{"formula": "(1 0 1)-oriented TiRu5Si4 surface", "sg": "P4/mmm", "case": "11.5 Å film", "xc": "GAM", "density of states within about 0.2 eV of the Fermi level [states/eV per atom]": 0.404}
{"formula": "Pt5Pd3", "sg": "R-3m", "case": "Ni substituting for Pd, 1 in 12", "xc": "HISS", "density of states within about 0.4 eV of the Fermi level [states/eV per atom]": 0.471, "spin polarisation near the Fermi level [%]": -53.17, "largest spin moment on one atom [μB]": 1.543}
{"formula": "MnZrS3", "sg": "P21/m", "xc": "PBEsol+SOC", "net moment [μB/atom]": 0.96}
{"formula": "MoNi5", "sg": "F-43m", "case": "W_Mo, 1 in 4", "xc": "WC", "density of states within about 0.4 eV of the Fermi level [states/eV per atom]": 0.963}
{"formula": "Ag3LaGa2O6", "sg": "C2/m", "xc": "HSE06 hybrid DFT", "remark": "doubtful: the cell and its end members may not have kept one structure", "energy of mixing from AgGaO2 and AgLaO2 in the R-3m structure [meV/atom]": 92.76}
{"formula": "La2AlGa", "sg": "Cmcm", "xc": "DFT-LDA", "remark": "doubtful: it includes the strain energy of another functional's geometry", "energy of mixing from LaAl and LaGa in the Cmcm structure [meV/atom]": -29.85}
{"formula": "(1 0 0)-oriented UCu2Si2 surface", "sg": "I4/mmm", "case": "5.8 Å film", "xc": "r2SCAN meta-GGA", "remark": "doubtful: the result may have an error that comes from the set-up or the analysis", "largest spin moment on one atom [μB]": 2.701}
{"formula": "WPt2", "sg": "Immm", "case": "Cd substituting for W, 1 in 9", "xc": "r2SCAN meta-GGA", "density of states within about 0.4 eV of the Fermi level [states/eV per atom]": 0.513}
{"formula": "Ir5Pt3Ni2", "sg": "Cm", "xc": "SOGGA", "remark": "doubtful: it includes the strain energy of another functional's geometry", "energy of mixing from Ir4Ni and Pt4Ni in the R-3m structure [meV/atom]": 46.19}
{"formula": "(1 0 0)-oriented Ga2BN3 surface", "sg": "Imm2", "case": "5.9 Å film", "xc": "PET-OMat-S (machine-learned potential)", "surface energy [J/m2]": 1.30}
{"formula": "K3LiIrO4", "sg": "C2/c", "xc": "DFT (PBEsol)", "largest spin moment on one atom [μB]": 1.294}
{"formula": "(1 0 0)-oriented BeGeN2 surface", "sg": "Pna21", "case": "12.9 Å film", "xc": "HISS", "calculated smallest direct gap [eV]": 3.337, "measured": "bulk BeGeN2 (Pmc21): band gap 4.9 eV (powder, diffuse reflectance)"}